[DFT-HSE06] SnInTi6 [No. 187]: volume per atom = 18 Å^3/atom
[DFT-r2SCAN] TiW2NbSi4 [Pmm2]: formation energy per atom = -0.2 eV atom⁻¹
[TM] LiMgPtBi [F-43m]: volume per atom = 18 Å^3/atom
[DFT-PBEsol] CdMg3Se3Te [R3m]: electron effective mass = 0.16 mₑ
[DFT-HSE06] TiHfO [No. 156]: volume per atom = 14 Å^3/atom
[DFT-r2SCAN] YAgTe2 [P2/m]: harmonic average of the effective mass of holes over crystal directions = 0.277 mₑ
[DFT (LDA)] Pb2SrTl2Se4 [No. 12] (remark: doubtful: it includes the strain energy of another functional's geometry): formation energy per atom = -0.6 eV atom⁻¹
[DFT-r2SCAN] Ni4MgSb [C2/m]: formation energy per atom = -0.1 eV atom⁻¹
[DFT (LDA)] ordered YCuGe0.5Sn0.5 [No. 187]: lowest optical-branch frequency at the BZ center (negative for an imaginary mode) = -89.66 cm⁻¹
[r2SCAN+rVV10] α-molybdenum ditelluride, under uniaxial strain of +2% in the [11-20] direction: energy relative to the unstrained structure = 3.420 meV/atom, σ_uniaxial (tensile > 0) = 2.150 GPa
[DFT-r2SCAN] ordered In0.4Ga0.6P0.2As0.8 [No. 160]: electron effective mass = 0.04 mₑ
[DFT-r2SCAN] YHfNO2 [I212121]: volume per atom = 13 Å^3/atom
[DFT-r2SCAN] CSi11 [Pmm2]: formation energy per atom = 0.1 eV atom⁻¹
[DFT-PBEsol] Cd3Ca [No. 221], at the lattice parameters of CaIn3: mean density of states in a window of roughly ±0.2 eV centred on EF = 0.576 states/eV per atom, mean Fermi velocity ⟨vF⟩ = 8.003 10⁵ m/s, direction-averaged ωp = 7.307 eV, orientationally averaged ρλ figure of merit = 9.116 10⁻¹⁶ Ω m²
[DFT-r2SCAN] SnHfO4 [No. 65]: theoretical Eg^dir = 3.055 eV
[DFT-PBEsol] PtK2Se2 [No. 71], +2.25% [100]/[010] shear strain: static dielectric constant κ = 10
[DFT (LDA)] ordered In0.4Ga0.4Al0.2N [No. 160]: electron effective mass = 0.10 mₑ
[BLYP] CaCuO2 [P4/mmm]: lowest optical-branch frequency at the BZ center (negative for an imaginary mode) = -50.07 cm⁻¹
[DFT-HSE06] aluminum niobate [No. 65], under biaxial strain of +2% in the (100) plane: theoretical bandgap energy = 3.2 eV
[DFT-HSE06] CrNbC2 [No. 123]: mean density of states in a window of roughly ±0.4 eV centred on EF = 0.146 states/eV per atom, spin polarisation near the Fermi level = -1.40 %, maximum zone-centre phonon frequency ω_max of the modelled cell = 640.1 cm⁻¹, maximum local spin moment = 2.524 Bohr magnetons, formation energy referenced to the Fm-3m phases of NbC and CrC = -28.42 meV/atom
[DFT (LDA)] SnZnCd [No. 186]: mean density of states in a window of roughly ±0.2 eV centred on EF = 0.390 states/eV per atom
[optB88-vdW] Al4Pd2Ir [No. 65]: mean density of states in a window of roughly ±0.2 eV centred on EF = 0.298 states/eV per atom
[DFT-HSE06] ordered KInSi1.5Ge0.5O6 [No. 1]: electron effective mass = 0.42 mₑ
[LDA (VWN)] VAlSr2O6 [No. 225]: theoretical Eg^dir = 1.372 eV
[DFT-r2SCAN] chalcopyrite zinc germanium phosphide, under biaxial strain of -0.5% in the (110) plane: volume per atom = 20 Å^3/atom [expt.: unstrained ZnGeP2 (I-42d): volume 20.05 Å³/atom (diffraction)]
[DFT-HSE06] VGeO4 [I-4]: formation energy per atom = -2.1 eV atom⁻¹
[HSE06+D3] PdS2Cl6 [No. 2]: a-axis lattice constant = 4.536 Å, b lattice parameter = 6.753 Å, cell length c = 8.230 Å, ρ = 2.637 g/cm3, average nearest-neighbour interatomic distance = 2.096 Å, minimum distance from Cl to its nearest neighbors = 1.993 Å
[r2SCAN+D4] GaAl3SbAs3 [Pmm2] (remark: doubtful): static dielectric constant κ = 11
[DFT-r2SCAN] Ga2InY3La3Ge3 [No. 5], (001)-plane biaxial strain: +3%, cell clamped out of plane (remark: without LO-TO splitting): highest-frequency Γ mode without LO–TO splitting = 169 cm⁻¹
[HISS] FeW3 [No. 65]: lowest optical-branch frequency at the BZ center (negative for an imaginary mode) = 88.30 cm⁻¹
[HSEsol] Cd5SSe3Te [R3m]: theoretical bandgap energy = 0.7 eV
[DFT-r2SCAN] ordered ZnS0.5Te0.5 [No. 122]: formation energy per atom = -0.7 eV atom⁻¹